Calculated properties

At the DFT-PBE level, the (010) surface of SnIn [C2/m] (11.8 Å film) (remark: doubtful: it includes the strain energy of another functional's geometry) shows an E_surf of 0.32 J m-2. At the DFT-r2SCAN level, the neutral Ar interstitial in ZnCd₂Hg₃S₃Te₃ [Cm, #8] (supercell size: 36 atoms, reference: pure elements) shows a formation energy of 1.54 eV. At the DFT-PBEsol level, the (001) surface plane of Ti₄NbN₅ [Immm, #71] (7.5 Å thick film) shows a nearest-neighbor distance averaged over all atoms of 2.007 angstrom, a slab thickness between the outermost nuclei of 5.956 angstrom and a minimum distance between any two atoms of 1.960 angstrom. According to DFT-PBE, a neutral Mo interstitial in W3MoS4Te4 [P3m1] (36-atom cell) has a total magnetization of the cell of 0.000 μ_B and a highest spin magnetic moment among all atomic sites of 0.000 μ_B. According to DFT-PBE, a neutral Li-on-Sn antisite (site 1 of 2) in LiSbSn2O6 [R3] (30-atom cell) has a mean outward relaxation of the nearest neighbours around the defect of 0.199 angstrom and a maximum host-atom displacement of 0.844 angstrom. According to DFT-r2SCAN, a neutral C-on-Si antisite in C4Si [R-3m] (70-atom cell) has a mean outward relaxation of the nearest neighbours around the defect of -0.185 angstrom and a maximum host-atom displacement of 0.193 angstrom. According to DFT-PBE, a film with its surfaces parallel to the (001) planes of NbC (columbium carbide) (slab thickness of about 9 Å) has a theoretical band gap of 0.00 eV. At the DFT-r2SCAN level, the (100) surface of rutile VO2 [P42/mnm] (11.5 Å film) (remark: doubtful: it includes the strain energy of another functional's geometry) shows an E_surf of 0.66 J m-2. According to DFT-r2SCAN, the (010) surface plane of NiSi (nickel monosilicide) [Pmmn, #59] (14.6 Å thick film) has a density of electronic states g(E) within roughly 0.2 eV on either side of the Fermi level of 0.304 states/eV per atom. At the HSE06@PBE level, the (001) surface plane of MgZr₂O₅ [Cmcm, #63] (15.6 Å thick film) shows a theoretical band gap of 5.35 eV. According to MACE-MPA-0+D3(BJ) (machine-learned potential), an atomically thin sheet of rhombohedral zinc thioindate (1 monolayer) has a cleavage energy E_cl of 0.48 J m-2. At the PBE+D3(BJ) level, an atomically thin sheet of GaS (gallium monosulfide) [R-3m, #166] (1 monolayer) shows a heat of formation of -0.68 eV per atom. At the PBEsol+D3(BJ) level, a neutral Sb vacancy (site 4 of 4) in InGa5As2Sb4 [P3m1] (36-atom cell, from the pure elements) (remark: doubtful: it includes the strain energy of another functional's geometry) shows a formation energy of 2.97 eV. According to AM05, a neutral Y vacancy in YCo3B2 [P6/mmm] (36-atom cell) has a density of electronic states g(E) within roughly 0.4 eV on either side of the Fermi level of 0.732 states/eV per atom. According to MACE-MPA-0 (machine-learned potential), ordered Zr₀.₂Ti₀.₈N [Immm, #71] (remark: without LO-TO splitting) has an ω_max(Γ) of 591 cm⁻¹. According to EAM (force field), AgAl₃ [P2/c, #13] has a volume of 16.7 Å^3/atom. At the DFT-PBE level, the neutral Ta self-interstitial in Y₂TaNbO₈ [P2, #3] (supercell size: 24 atoms, reference: pure elements) shows a formation energy of 4.17 eV. At the DFT (LDA) level, CoPd₂Ni₅Si₈ [Pm, #6] (remark: doubtful: it includes the strain energy of another functional's geometry) shows a heat of formation of -0.59 eV per atom. At the DFT (LDA) level, a film with its surfaces parallel to the (0001) planes of In₂O₃ (diindium trioxide) (thickness ~10 Å, Y replacing the outermost In atoms) shows a theoretical smallest direct gap of 2.055 eV. According to r2SCAN+SOC, a neutral vacant Pd site (8-fold site) in LaPd₅ [P6/mmm, #191] (cell size N_atoms = 36) has a density of electronic states g(E) within roughly 0.4 eV on either side of the Fermi level of 0.651 states/eV per atom. According to DFT-PBEsol, In at the Sn position in ordered Sn₀.₁Ge₀.₉ [R3m, #160] (substitution level 1/4) has a density of electronic states g(E) within roughly 0.4 eV on either side of the Fermi level of 0.090 states/eV per atom. According to DFT-PBEsol, the (110) surface of Ru2HgSi [P4/mmm] (4.1 Å film) has a density of electronic states g(E) within roughly 0.2 eV on either side of the Fermi level of 1.717 states/eV per atom. According to revPBE, the (100) surface plane of TiWO₅ [Pmn2₁, #31] (7.6 Å thick film) has a theoretical smallest direct gap of 2.305 eV. According to LAK, rutile titanium(IV) oxide has a theoretical largest gap near E_F of 2.426 eV and a theoretical ε(lowest unoccupied) − ε(highest occupied) of 2.426 eV. As measured, it has a band gap of 3.03 eV (rutile, bulk). At the HSE06@PBE level, the (110) surface of zinc-blende ZnSe [F-43m] (12.0 Å film) shows an E_vac − E_CBM of 3.60 eV. In the lab, it shows an electron affinity of 4.12 eV ((110) face, photoemission ionisation energy minus band gap). According to TPSS, the (0001) surface plane of β-trisilicon tetranitride (7.3 Å thick film) has an ionization potential (IP) of 5.77 eV. According to MACE-MPA-0 (machine-learned potential), the (100) surface plane of AlB₂N₂P [Imm2, #44] (8.0 Å thick film) has an E_surf of 0.72 J m-2. At the DFT (LDA) level, an atomically thin sheet of PbSn₃O₄ [Amm2, #38] (2 ML) shows a harmonic mean of the directional hole effective masses of 1.690 mₑ. According to DFT-PBEsol, the (11-20) surface plane of GeSiC [P3m1, #156] (8.3 Å thick film) (remark: doubtful: it includes the strain energy of another functional's geometry) has an E_surf of 0.99 J m-2. According to DFT-PBEsol, GeS (germanium(II) sulfide) [R3m, #160] has a heat of formation of -0.28 eV per atom. In experiments on GeS (Pnma), the formation enthalpy is -69 kJ/mol (298 K). According to MACE-MPA-0 (machine-learned potential), the (100) surface plane of HfPtSi₂ [Pmn2₁, #31] (8.2 Å thick film) has an E_surf of 1.13 J m-2. According to DFT-PBE, the (100) surface plane of Mn₂Cu₃ [C2/m, #12] (7.3 Å thick film) has a WF of 3.73 eV.